Computed values

With DFT-PBEsol, we obtain for cuprite (Cu2O) (at 6 GPa) a V/N of 12 Å3/atom. As measured, Cu2O (Pn-3m) at ambient pressure has a volume of 12.97 Å³/atom (diffraction). Calculations on Cd3ZnTe2Se2 (Pm) (-2.25% biaxial strain in the (001) plane) with PET-OMat-S (machine-learned potential) yield a V/N of 31 Å3/atom. Calculations on ordered CdS0.375Se0.625 (C2/m) with PET-MAD-S 1.6 (machine-learned potential) yield a V/N of 22 Å3/atom. Calculations on SnPbSi2O8 (Pm) with MACE-MPA-0 (machine-learned potential) yield a V/N of 11 Å3/atom.